{"formula": "MnCo2Ge", "sg": "Fm-3m", "case": "+1.6% uniaxial strain along [111]", "xc": "r2SCAN", "net spin moment [Bohr magnetons per atom]": 1.26, "lab value": "unstrained MnCo2Ge (Fm-3m): saturation moment per atom 1.28 μB"}
{"formula": "hexagonal Ag2Te", "sg": "No. 194", "xc": "PET-OMat-S (machine-learned potential)", "volume per atom [Å³/atom]": 23.2, "lab value": "Ag2Te (P21/c): volume 22.58 Å³/atom (295 K, diffraction)"}
{"formula": "Mg2HgZnS4", "sg": "P3m1", "case": "at 4 GPa", "xc": "WC", "volume per atom [Å³/atom]": 21.2}
{"formula": "CsSrI3", "sg": "Cmcm", "xc": "PET-OMat-S (machine-learned potential)", "lowest zone-center optical phonon frequency (negative if imaginary) [cm⁻¹]": 22.76}
{"formula": "trigonal In4NAs3", "sg": "No. 156", "xc": "r2SCAN", "volume per atom [Å³/atom]": 25.0}
{"formula": "trigonal ordered Ga0.625Al0.375Te0.125Se0.875", "sg": "No. 156", "case": "biaxial ε∥ = -1.5%, (0001) plane", "xc": "r2SCAN+D3(BJ)", "lowest zone-center optical phonon frequency (negative if imaginary) [cm⁻¹]": 12.12}
{"formula": "monoclinic Cd5ZnMgTe7", "sg": "No. 8", "case": "pressure: 4 GPa", "xc": "PET-OMAD-S (machine-learned potential)", "volume per atom [Å³/atom]": 30.5}
{"formula": "cubic Lu2Si2O7", "sg": "No. 227", "xc": "HISS+SOC", "calculated electronic band gap [eV]": 7.87, "lab value": "Lu2Si2O7 (C2/m): optical gap 7.15 eV (10 K, exciton peak in synchrotron VUV luminescence excitation)"}
{"formula": "4H hexagonal Ag", "case": "biaxial ε∥ = +1%, (0001) plane", "xc": "optB88-vdW", "electronic density of states near the Fermi level (within about 0.2 eV) [states/eV per atom]": 0.275, "mean magnitude of the group velocity on the Fermi surface [10⁵ m/s]": 13.87, "mean in-plane stress σ∥ (positive = tensile) [GPa]": 1.996}
{"formula": "Sr4Zn2SbAsBi2", "sg": "Cm", "xc": "HSE06", "remark": "doubtful: it includes the strain energy of another functional's geometry", "formation energy referenced to the Cmc21 phases of Sr2ZnAsBi and Sr2ZnSbBi [meV per atom]": 8.195}
{"formula": "orthorhombic WSnO5", "sg": "No. 38", "xc": "r2SCAN", "volume per atom [Å³/atom]": 13.9}
{"formula": "Mg4ZnO5", "sg": "I4/mmm", "xc": "PBEsol", "bulk modulus [GPa]": 166}
{"formula": "CaAuMgSi2", "sg": "I-4m2", "xc": "MS-PBEl", "electronic density of states near the Fermi level (within about 0.2 eV) [states/eV per atom]": 0.214}
{"formula": "ZnInAlSe2S2", "sg": "C2", "xc": "LDA", "calculated electronic band gap [eV]": 1.50}
{"formula": "CdZrO3", "sg": "Pnma", "xc": "LDA", "calculated electronic band gap [eV]": 2.50}
{"formula": "cubic RhLaLiSb", "sg": "No. 216", "xc": "optB88-vdW", "lowest zone-center optical phonon frequency (negative if imaginary) [cm⁻¹]": 92.85}
{"formula": "monoclinic AlKS2", "sg": "No. 15", "xc": "r2SCAN+D3(BJ)", "electron effective mass m* [m_e]": 0.35}
{"formula": "orthorhombic W3S8O", "sg": "No. 65", "xc": "MACE-MPA-0 (machine-learned potential)", "remark": "without LO-TO splitting", "highest optical phonon frequency at Γ [cm⁻¹]": 425}
{"formula": "trigonal CdCa2Te3", "sg": "No. 164", "xc": "r2SCAN+D4", "lowest zone-center optical phonon frequency (negative if imaginary) [cm⁻¹]": 56.21, "mean electronic dielectric constant ε∞": 7.309, "isotropically averaged refractive index n(λ → ∞)": 2.704, "extraordinary minus ordinary refractive index": -0.045}
{"formula": "tetragonal CoNiS2", "sg": "No. 115", "xc": "rVV10", "remark": "not the ground state", "electronic density of states near the Fermi level (within about 0.2 eV) [states/eV per atom]": 1.194, "mean magnitude of the group velocity on the Fermi surface [10⁵ m/s]": 2.587, "spin polarization around the Fermi energy [%]": -6.34, "c11 [GPa]": -22.43, "c12 [GPa]": -80.76, "c13 [GPa]": 20.22}
{"formula": "Cu3Ni", "sg": "P63/mmc", "xc": "PBEsol", "bulk resistivity at room temperature [micro-ohm cm]": 3.4, "lab value": "Cu0.75Ni0.25 (alloy, Fm-3m): resistivity 30.6 μΩ cm (polycrystal, 293 K, annealed, nominal composition)"}
{"formula": "orthorhombic ordered In0.2Ga0.2Al0.6As", "sg": "No. 44", "xc": "HSE06", "remark": "without LO-TO splitting", "highest optical phonon frequency at Γ [cm⁻¹]": 388}
{"formula": "hexagonal AgRbSe", "sg": "No. 194", "xc": "GW (G₀W₀@HSE06)", "calculated smallest valence-to-conduction band gap at the same k-point [eV]": 1.261}
{"formula": "orthorhombic Ni4Pt2Mn2Fe", "sg": "No. 71", "xc": "BEEF-vdW", "remark": "not the ground state; doubtful: it includes the strain energy of another functional's geometry", "formation energy referenced to the I4/mmm phases of FePt4Ni4 and FeMn4Ni4 [meV per atom]": -85.36}
{"formula": "CsLi2BiBr6", "sg": "R-3", "xc": "SevenNet-0 (machine-learned potential)", "c44 [GPa]": 3.42, "ν (Hill average)": 0.321, "longitudinal wave velocity of the polycrystalline aggregate [km s⁻¹]": 2.080, "shear sound speed (polycrystalline) [km s⁻¹]": 1.067, "elastic-constant Debye temperature TD [K]": 105.4}
{"formula": "monoclinic PbAuAgO2", "sg": "No. 15", "xc": "PBEsol", "bulk modulus [GPa]": 54}
{"formula": "tetragonal ordered Sc0.5Al0.5N", "sg": "No. 123", "case": "pressure: 8 GPa", "xc": "DD-PBE0", "calculated electronic band gap [eV]": 1.28}
{"formula": "monoclinic Na4SiCN4", "sg": "No. 12", "xc": "r2SCAN", "mean electronic dielectric constant ε∞": 3.120, "isotropically averaged refractive index n(λ → ∞)": 1.766}
{"formula": "cubic TiZnF6", "sg": "No. 225", "xc": "PBEsol", "ν (Hill average)": 0.333, "longitudinal wave velocity of the polycrystalline aggregate [km s⁻¹]": 6.564, "shear sound speed (polycrystalline) [km s⁻¹]": 3.288, "elastic-constant Debye temperature TD [K]": 449.2}
{"formula": "Rb3TeF", "sg": "Pm-3m", "case": "+2% biaxial strain in the (001) plane", "xc": "DD-r2SCANH+SOC", "calculated electronic band gap [eV]": 3.79}
{"formula": "orthorhombic ordered GaP0.2As0.4Sb0.4", "sg": "No. 44", "xc": "PBEsol", "calculated smallest valence-to-conduction band gap at the same k-point [eV]": 0.152}
{"formula": "YSeCl", "sg": "Pmmn", "xc": "rVV10", "highest phonon frequency at q = 0 for the cell used in the calculation [cm⁻¹]": 251.7}